Simulation summary

| Formula | Space group | Case | Method | Remark | Highest-frequency Γ mode without LO–TO splitting [cm-1] | measured |
|---|---|---|---|---|---|---|
| GaAl2BSb4 | Pmm2 | - | MACE-MPA-0 (machine-learned potential) | without LO-TO splitting | 388 | - |
| NiPt$_{2}$Si$_{4}$Ti | Pm, no. 6 | - | MACE-MPA-0 (machine-learned potential) | without LO-TO splitting | 340 | - |
| ordered SnS$_{0.5}$Se$_{0.5}$ | Pmn2$_{1}$, no. 31 | - | rVV10 | without LO-TO splitting | 240 | - |
| ordered KBr$_{0.5}$I$_{0.5}$ | P4/mmm, no. 123 | sheared by +2.25% between the [100] and [001] axes | GGA-PBE | without LO-TO splitting | 132 | - |
| I$_{2}$Mg | - | two-dimensional (2D) nanosheet | GGA-PBEsol | without LO-TO splitting | 291 | - |
| CdSnSe2 | P3m1 | on the lattice of CdZnSe2 | GGA-PBEsol | without LO-TO splitting | 258 | - |
| Al$_{2}$NbRh$_{4}$Ti | Pmm2, no. 25 | - | PET-OMat-S (machine-learned potential) | without LO-TO splitting | 354 | - |
| AgAuGa$_{2}$ | Fm$\bar{3}$m, no. 225 | - | MACE-MPA-0 (machine-learned potential) | without LO-TO splitting | 113 | - |
| MgPbS$_{2}$ | R$\bar{3}$m, no. 166 | - | LDA | without LO-TO splitting | 268 | - |
| ordered InSb$_{0.25}$As$_{0.75}$ | P$\bar{4}$3m, no. 215 | +2% (001) biaxial strain | GGA-PBEsol | without LO-TO splitting | 199 | - |
| GeNiTa | P4/nmm, no. 129 | - | MACE-MPA-0 (machine-learned potential) | without LO-TO splitting | 243 | - |
| L10 NiFe | P4/mmm | +0.8% uniaxial strain along [001] | EAM (force field) | without LO-TO splitting | 294 | - |
| ordered Hf$_{0.5}$Zr$_{0.5}$O$_{2}$ | P$\bar{4}$m2, no. 115 | +3% (100) biaxial strain | r²SCAN | without LO-TO splitting | 652 | - |
| B1 NSc | - | - | GGA-PBE | without LO-TO splitting | 280 | NSc (Fm-3m): highest zone-centre phonon = 340.7 cm⁻¹ (film, spectroscopic ellipsometry) |
| Al$_{2}$GaInN$_{4}$ | P$\bar{4}$2m, no. 111 | - | GGA-PBE | without LO-TO splitting | 654 | - |
| Al2PN | P-4m2 | - | LDA | without LO-TO splitting | 546 | - |
| LiNPb | P4$_{2}$/mmc, no. 131 | - | GGA-PBE | without LO-TO splitting | 721 | - |
| ordered MgS$_{0.5}$Te$_{0.5}$ | P3m1, no. 156 | - | MACE-MPA-0 (machine-learned potential) | without LO-TO splitting | 319 | - |
| Hg4SSeTe2 | P4/mmm | - | SevenNet-l3i5 (machine-learned potential) | without LO-TO splitting | 160 | - |
| rhombohedral graphite (C) | R-3m | +2% biaxial strain in the (0001) plane, other dimensions held | LDA | without LO-TO splitting | 1481 | unstrained C (diamond, Fd-3m): highest zone-centre phonon = 1332 cm⁻¹ (single crystal, T2g, Raman) |
| Ni | P6$_{3}$/mmc, no. 194 | - | GGA-PBEsol | without LO-TO splitting | 311 | - |
| Br$_{3}$Cs$_{2}$F$_{3}$In$_{2}$ | R3m, no. 160 | - | PET-MAD-S 1.6 (machine-learned potential) | without LO-TO splitting | 411 | - |
| CdMgO$_{3}$Zn | P3m1, no. 156 | - | r²SCAN | without LO-TO splitting | 633 | - |
| AuLuSn | F$\bar{4}$3m, no. 216 | under 2 GPa | r²SCAN | without LO-TO splitting | 148 | - |